Simulation summary

Formula  Space group  Case  measured  Functional  Remark  Result
U2BiN2  I4/mmm  +1.6% biaxial strain in the (001) plane  -  MACE-MPA-0 (machine-learned potential)  -  E(ε) − E(0) 5.458 meV/atom; average of the two in-plane principal stresses (tension taken as positive) 2.808 GPa
Rh7Ag  Fm-3m  -  -  DFT-PBEsol  -  atomic volume 13.9 Å3/atom
Mg3HgS3Se  Amm2  on the lattice of Cd3HgS3Se  -  DFT-HSE06  -  calculated E_g 2.23 eV
Ag2ScInS4  P2221  -  -  MACE-MPA-0 (machine-learned potential)  -  formation energy from the elements -0.77 eV per atom
Ti3NbSi2  Cmcm  -  -  PET-OMAD-S (machine-learned potential)  -  formation energy from the elements -0.72 eV per atom
Mo3Co2Ni  P-6m2  -  -  vdW-DF-C09  -  magnetic moment 0.09 μB/atom
Rb2AgCl  Cmcm  on the lattice of Cs2AgCl  -  DFT-PBEsol  -  B_0 6 GPa
K2TaBr6  Fm-3m  -  -  DFT-r2SCAN  -  Voigt-Reuss-Hill Poisson ratio ν_VRH 0.290; longitudinal wave velocity of the polycrystalline aggregate 2.430 km/s; speed of sound (shear waves, polycrystal) 1.322 km/s; elastic Debye temperature θ_D 138.3 K
ZrB12  Fm-3m  +2% biaxial strain in the (001) plane, other dimensions held  unstrained ZrB12 (Fm-3m): band gap 0 eV (a metal, no gap)  DFT-HSE06  -  calculated E_g 0.00 eV
Y4PdPtAl2  Pmm2  -  -  PET-OMat-S (machine-learned potential)  -  formation energy from the elements -0.74 eV per atom
Fe5Ni2  C2/m  -  -  MACE-MPA-0 (machine-learned potential)  -  formation energy from the elements 0.03 eV per atom
Fe2Ga2Te5  P-3m1  -  -  PBEsol+SOC  not the ground state  D(E) averaged from about 0.2 eV below to about 0.2 eV above E_F 1.209 states/eV per atom; largest atomic spin magnetic moment 2.859 Bohr magnetons; largest orbital moment magnitude on any atom 0.217 Bohr magnetons
In4AlN3As2  Cm  +1% uniaxial strain along [010]  -  PET-OMat-S (machine-learned potential)  -  atomic volume 19.2 Å3/atom
Sc3RhRu2Ge3  Amm2  -  -  AM05  -  D(E) averaged from about 0.2 eV below to about 0.2 eV above E_F 0.446 states/eV per atom
NbRuFeIn  F-43m  -  -  AM05  -  D(E) averaged from about 0.2 eV below to about 0.2 eV above E_F 0.260 states/eV per atom; Fermi-surface average of v_F 2.036 10⁵ m/s; G_H 97.91 GPa; Young's modulus (Voigt–Reuss–Hill average) 256.2 GPa; elastic constant C11 341.9 GPa; elastic constant C12 163.5 GPa
ZrTiPd2Si2  I-4  -  -  DFT-r2SCAN  -  formation energy from the elements -0.26 eV per atom